Simulation summary

rVV10 gives Mo1 Se4 Zr1 in No. 12 a calculated band gap of 0.00 eV.
DFT (r2SCAN) gives MoGe2 in P6222 a lowest optical phonon frequency at Γ (imaginary shown as negative) of 126.8 1/cm.
PET-OMat-S (machine-learned potential) gives Ag2 Cd1 S2 Te2 Ti1 in No. 42 a formation enthalpy of -0.49 eV per atom.
PBEsol+DMFT predicts that Co2 Fe1 Ga2 In2 in No. 69 has a largest screened d-shell local moment in the paramagnetic phase of 0.732 μB, a maximum short-time (τ = 0) d-shell moment of 1.908 μB and a m*/m_band of 1.776.
Stillinger-Weber (force field) predicts that Hg2 S1 Se3 Zn2 in No. 156 has a Hill shear modulus of 25.30 GPa, a VRH-averaged elastic modulus E of 67.11 GPa, an elastic constant C11 of 105.0 GPa, an elastic constant C12 of 49.70 GPa, an elastic constant C13 of 43.03 GPa and an elastic constant C33 of 99.30 GPa.
WC gives Si4 Ta3 in No. 139 a formation enthalpy of -0.42 eV per atom.
DFT (r2SCAN) predicts that La2Ag2O5 in C2/m (-4.5% biaxial strain in the (100) plane, other dimensions held) has a lowest optical phonon frequency at Γ (imaginary shown as negative) of 57.22 1/cm.
DFT (LDA) predicts that As1 Pd5 Tl1 in No. 123 has an electronic density of states near the Fermi level (within about 0.2 eV) of 0.159 states/eV per atom.
PBEsol+DMFT gives Ba2 Mn1 O6 Ti1 in No. 225 (in the unit cell of Ba2ZrMnO6) a largest screened d-shell local moment in the paramagnetic phase of 3.033 μB and a maximum short-time (τ = 0) d-shell moment of 3.234 μB.
r2SCAN+rVV10 gives kesterite Cu2CdGeS4 in No. 82 an average electron effective mass of 0.14 mₑ.
DFT (r2SCAN) predicts that B4 Ca2 N1 Ni4 O1 in No. 65 has an electronic density of states near the Fermi level (within about 0.4 eV) of 0.363 states/eV per atom.
PBEsol+U gives Zn2SnSiAs2P2 in P1 (remark: doubtful: it includes the strain energy of another functional's geometry) an enthalpy of mixing ΔH_mix from the I-4 end members Zn2SnSiAs4 and Zn2SnSiP4 of 2.782 meV atom⁻¹.
hybrid DFT (HSE06) predicts that HfTiSb in P4/nmm has an average volume per atom of 20.0 Å³ per atom.
PET-MAD-S 1.6 (machine-learned potential) gives C1 Ge3 Si2 in No. 119 an elastic constant C44 of 75.66 GPa, a VRH Poisson's ratio of 0.245, a hardness (Vickers, empirical estimate) of 9.274 GPa, a longitudinal wave speed cL in a polycrystal of 6.435 km s⁻¹, an aggregate shear-wave velocity VS of 3.738 km s⁻¹ and a Debye temperature ΘD from the average sound velocity of 471.1 K.
TM gives Cu3Au-type SnPt3 an average volume per atom of 16.1 Å³ per atom. In the lab, SnPt3 (Pm-3m) shows a volume of 16.00 Å³/atom (diffraction).
hybrid DFT (HSE06) gives Co4 Rh1 in No. 87 ((001) in-plane biaxial strain of +2%, no out-of-plane cell relaxation) a calculated band gap of 0.00 eV.
DFT (LDA) gives SiN2 in Pa-3 (+1.5% uniaxial strain along [110], other dimensions held) a calculated band gap of 4.94 eV.
DFT (r2SCAN) gives Al3 As2 Ga1 P2 in No. 38 (ε_[100] = +1.6%, uniaxial) a lowest optical phonon frequency at Γ (imaginary shown as negative) of 82.76 1/cm, a mean clamped-ion dielectric constant of 8.413 and a direction-averaged n(0) of 2.900.
MACE-MPA-0 (machine-learned potential) predicts that Cu3 P2 in No. 115 has a lowest optical phonon frequency at Γ (imaginary shown as negative) of 49.06 1/cm.
optB86b-vdW gives FeB-type HfSi in Pnma an electronic density of states near the Fermi level (within about 0.2 eV) of 0.227 states/eV per atom.
DFT (PBEsol) predicts that Co3 Cu1 Ni2 Pt6 in No. 12 has a formation enthalpy of -0.04 eV per atom.
SevenNet-l3i5+D3(BJ) (machine-learned potential) predicts that Al1 Br1 F1 I1 in No. 160 (remark: without LO-TO splitting) has a highest Γ-point phonon frequency of 360 1/cm.
DFT (r2SCAN) predicts that Mo1 Si1 V2 in No. 40 (remark: doubtful) has an electron-phonon resistivity at 300 K of 98.5 uOhm cm.
DFT (r2SCAN) predicts that monoclinic MgWO4 has an average volume per atom of 10.9 Å³ per atom. Experimentally, MgWO4 (P2/c) has a volume of 11.00 Å³/atom (diffraction).
DFT (r2SCAN) predicts that Br1 F2 Na1 in No. 194 (under 12 GPa pressure) (remark: doubtful) has an ε(0) of 4.7.
DFT (r2SCAN) gives Al1 As2 In3 Sb2 in No. 160 ((0001) in-plane biaxial strain of -1.2%) an average volume per atom of 29.7 Å³ per atom.
hybrid DFT (HSE06) predicts that F6 Fr1 Ru1 in No. 166 has a calculated band gap of 3.83 eV.
PET-OMat-S (machine-learned potential) predicts that Au1 Fe2 Zn1 in No. 123 (remark: without LO-TO splitting) has a highest Γ-point phonon frequency of 231 1/cm.
DFT (r2SCAN) predicts that Ge2 P2 Te5 in No. 164 (remark: doubtful: the gap is so narrow that the bands may be inverted) has a hole eff. mass (directional harmonic avg.) of 0.177 mₑ.
DFT (PBEsol) predicts that Ca1 Pb4 Se5 in No. 87 has an average electron effective mass of 0.21 mₑ.
PET-MAD-S 1.6 (machine-learned potential) gives KNa2P in R3m a formation enthalpy of -0.38 eV per atom.
DFT (r2SCAN) predicts that Si3 Sn1 in No. 166 ((0001) in-plane biaxial strain of +3%) has a calculated smallest valence-to-conduction band gap at the same k-point of 0.204 eV.